DFT results

[rev-vdW-DF2] 1T-NbTe2 [P-3m1]: volume = 27 Å³ per atom; vs expt.: NbTe2 (C2/m): volume 26.20 Å³/atom (diffraction)
[r2SCAN+D4] Mg2CdZn2Se5 [I-4m2]: volume = 25 Å³ per atom
[hybrid DFT (HSE06)] K4InBr5 [I4/m, no. 87]: volume = 37 Å³ per atom
[rVV10] SbTeBr [P3m1, no. 156]: volume = 34 Å³ per atom
[DFT (r2SCAN)] HfZr4N [P-1, no. 2]: volume = 20 Å³ per atom
[mBEEF] NdRhSi3 [I4mm]: volume = 17 Å³ per atom
[PET-OMat-S (machine-learned potential)] HfPd5Cu2 [I4/mmm, no. 139]: volume = 15 Å³ per atom
[PET-MAD-S 1.6 (machine-learned potential)] KZrF5 [Immm, no. 71]: volume = 20 Å³ per atom; vs expt.: KZrF5 (P-1): volume 13.64 Å³/atom (293 K, diffraction)
[PET-MAD-S 1.6 (machine-learned potential)] SbAs2Se6 [C2/c, no. 15]: volume = 26 Å³ per atom
[DFT (r2SCAN)] Ba3Ca3AsP5 [R3, no. 146]: volume = 30 Å³ per atom
[DFT (PBEsol)] HfCo2B2 [I4/mmm, no. 139]: volume = 10 Å³ per atom
[DFT (PBEsol)] Mg6Cd2Zn4Te3S9 [Pm, no. 6]: volume = 24 Å³ per atom
[PET-OMAD-S (machine-learned potential)] Zr8Ga4BC3 [R-3m]: volume = 17 Å³ per atom
[DFT (r2SCAN)] La4AuZn2Al [C2/m, no. 12]: volume = 27 Å³ per atom
[DFT (PBEsol)] Yb4Ni8Sn3Pb [P4/mmm, no. 123]: volume = 17 Å³ per atom
[DFT (r2SCAN)] HfZrCoAs [P21/m, no. 11]: volume = 17 Å³ per atom
[MACE-MPA-0 (machine-learned potential)] MnFeAu4Ag12 [P-1]: volume = 18 Å³ per atom
[DFT (r2SCAN)] PdNi3B2 [Fmm2, no. 42]: volume = 9 Å³ per atom
[DFT (PBEsol)] In8AlGaP6Sb4 [C2] (remark: doubtful: it relaxed to a cell whose proportions differ from the given one's by over 8%): volume = 28 Å³ per atom
[DFT (r2SCAN)] CsVCl6 [F-43m, no. 216]: volume = 33 Å³ per atom
[r2SCAN+D3(BJ)] TaRu3Si2 [P4/mmm, no. 123]: volume = 13 Å³ per atom
[DFT (PBEsol)] alpha-cristobalite SiO2 [P41212, no. 92]: volume = 15 Å³ per atom; vs expt.: volume 14.36 Å³/atom (301 K, diffraction)
[SevenNet-l3i5 (machine-learned potential)] MoRu3 [P63/mmc, no. 194]: volume = 14 Å³ per atom
[DFT (PBEsol)] Sc4Si2TeSe [P2/m, no. 10]: volume = 21 Å³ per atom
[DFT (PBEsol)] spinel ZnGa2O4 [Fd-3m, no. 227]: volume = 10 Å³ per atom
[hybrid DFT (HSE06)] CaBi2O4 [C2/m]: volume = 18 Å³ per atom
[DFT (PBEsol)] TaSn [P213, no. 198]: volume = 20 Å³ per atom
[DFT (r2SCAN)] Bi2Ge2O7 [C2/m, no. 12]: volume = 15 Å³ per atom
[SOGGA11] BaSr3Au8Al4Sn4 [I4mm]: volume = 24 Å³ per atom
[PET-OMat-S (machine-learned potential)] Ag3SnSe4 [Fmm2, no. 42]: volume = 28 Å³ per atom
[DFT (r2SCAN)] IrNi3Pd2 [Amm2, no. 38]: volume = 13 Å³ per atom
[DFT (r2SCAN)] CuGe4 [P3121, no. 152]: volume = 18 Å³ per atom